Sr₂BiF₂, slab model of the (101) surface, ~8 Å thick, indexed on the ordered crystal's axes, outermost F replaced by N
functional: hybrid DFT (HSE06)
theoretical bandgap energy: 0.00 eV

(11-20)-oriented CaTlSbCl₆ surface [P312], thickness t = 7.0 Å
functional: HSEsol
theoretical bandgap energy: 4.23 eV

(110)-oriented SnGe₂ surface [Imma], 11.9 Å slab, dangling bonds saturated with H
functional: hybrid DFT (HSE06)
theoretical bandgap energy: 1.29 eV

Ta₂VFe [Fm-3m]
functional: PBEsol+DMFT
theoretical bandgap energy: 0.00 eV

(10-10)-oriented Y₃AuAl₃Si₂ surface [P-62m], thickness t = 6.0 Å
functional: hybrid DFT (HSE06)
theoretical bandgap energy: 0.00 eV

Ca₂PtP [Amm2]
functional: r²SCAN+SOC
theoretical bandgap energy: 0.00 eV

Hf₃Al₂, slab model of the (100) surface, ≈11 Å thick, Al → Ga substitution at the outermost Al sites
functional: hybrid DFT (HSE06)
theoretical bandgap energy: 0.00 eV

TmNiSb [F-43m]
functional: hybrid DFT (HSE06)
theoretical bandgap energy: 0.00 eV
experiment: band gap 0.26 eV (polycrystal, 97% dense, Arrhenius fit of the intrinsic resistivity above 750 K)

NiNbO₄ [I4₁md]
functional: HISS
theoretical bandgap energy: 2.70 eV

(100)-oriented La₅SiTe₄ surface [I4/m], thickness t = 10.0 Å
functional: DFT (PBEsol)
theoretical bandgap energy: 0.00 eV

Mn₈N, slab model of the (111) surface, ~8 Å thick
functional: DFT (r2SCAN)
remark: doubtful: the cell isn't fully relaxed
theoretical bandgap energy: 0.00 eV

MgZn3Si4N8 [C2]
functional: evGW0@PBEsol
theoretical bandgap energy: 4.67 eV